Computed values

Task: estimate the r2SCAN result for wurtzite ZnS [P63mc] (started as wurtzite).
Answer: cell volume per atom 20 Å^3/atom
Experimentally, it has a volume of 19.81 Å³/atom (diffraction).